First-principles data

With DFT (PBE), we obtain for Nb (Fm-3m) a density of 8.264 g/cm³, a mean distance to the nearest neighbour of 2.978 Å, a lattice constant a of 4.211 Å and a mean distance from the Nb site to its 12 nearest neighbours of 2.978 Å. In experiments on Nb (Im-3m), the density is 8.57 g/cm³ (at STP).
With DFT (PBEsol), we obtain for C3Hf2V (No. 164) a density of 11.15 g/cm³, a mean distance to the nearest neighbour of 2.207 Å, a lattice constant a of 3.154 Å, a lattice constant c of 7.679 Å and a mean distance from the V site to its 6 nearest neighbours of 2.146 Å.
Calculations on AlGa3N3Sb (No. 156) with DFT (PBEsol) yield a density of 5.622 g/cm³, a mean distance to the nearest neighbour of 2.027 Å, a lattice constant a of 3.155 Å, a lattice constant c of 13.70 Å and a mean distance from the N site to its 4 nearest neighbours of 1.939 Å.
With DFT-LDA, we obtain for As2CsCuGa (No. 115) a density of 5.314 g/cm³, a mean distance to the nearest neighbour of 2.658 Å, a lattice constant a of 3.872 Å, a lattice constant c of 8.671 Å and a mean distance from the Cs site to its 4 nearest neighbours of 3.402 Å.
Calculations on MoReS2Se2 (No. 156) with PBE+D3(BJ) yield a density of 7.698 g/cm³, a mean distance to the nearest neighbour of 2.438 Å, a lattice constant a of 3.184 Å, a lattice constant c of 12.39 Å and a mean distance from the Re site to its 6 nearest neighbours of 2.472 Å.
With DFT (PBE), we obtain for La2O6PbTi (No. 87) a density of 6.996 g/cm³, a mean distance to the nearest neighbour of 2.103 Å, a lattice constant a of 5.955 Å, a lattice constant c of 8.420 Å and a mean distance from the Ti site to its 6 nearest neighbours of 1.971 Å.
Calculations on Ga2STe (No. 69) with r2SCAN meta-GGA yield a density of 4.863 g/cm³, a mean distance to the nearest neighbour of 2.616 Å, a lattice constant a of 6.451 Å, a lattice constant b of 11.08 Å, a lattice constant c of 11.43 Å and a mean distance from the Ga site to its first shell of neighbours of 3.097 Å.
With DFT (PBE), we obtain for Al2Rh (No. 123) a density of 5.110 g/cm³, a mean distance to the nearest neighbour of 2.552 Å, a lattice constant a of 4.265 Å, a lattice constant c of 2.803 Å and a mean distance from the Rh site to its 10 nearest neighbours of 2.602 Å.
Calculations on MoSSe3Sn (No. 156) with rVV10 yield a density of 5.766 g/cm³, a mean distance to the nearest neighbour of 2.654 Å, a lattice constant a of 3.535 Å, a lattice constant c of 12.87 Å and a mean distance from the Sn site to its 6 nearest neighbours of 2.759 Å.
Calculations on Hg3O5Si (No. 129) with DFT (PBE) yield a density of 9.097 g/cm³, a mean distance to the nearest neighbour of 1.945 Å, a lattice constant a of 7.044 Å, a lattice constant c of 5.224 Å and a mean distance from the Hg site to its first shell of neighbours of 2.432 Å.
Calculations on CoFe (P-6m2) with DFT (PBEsol) yield a density of 9.701 g/cm³, a mean distance to the nearest neighbour of 2.386 Å, a lattice constant a of 2.422 Å, a lattice constant c of 3.866 Å and a mean distance from the Co site to its 12 nearest neighbours of 2.404 Å. When CoFe (wairauite, Pm-3m) is measured, the density is 8.2 g/cm³.
With DFT (PBEsol), we obtain for chalcopyrite P2SiZn (No. 122) a density of 3.444 g/cm³, a mean distance to the nearest neighbour of 2.278 Å, a lattice constant a of 5.356 Å, a lattice constant c of 10.45 Å and a mean distance from the P site to its 4 nearest neighbours of 2.301 Å. Measurements on it find a density of 3.393 g/cm³ (chalcopyrite, single crystal, 298 K, X-ray density) and a = 5.4, c = 10.44 Å.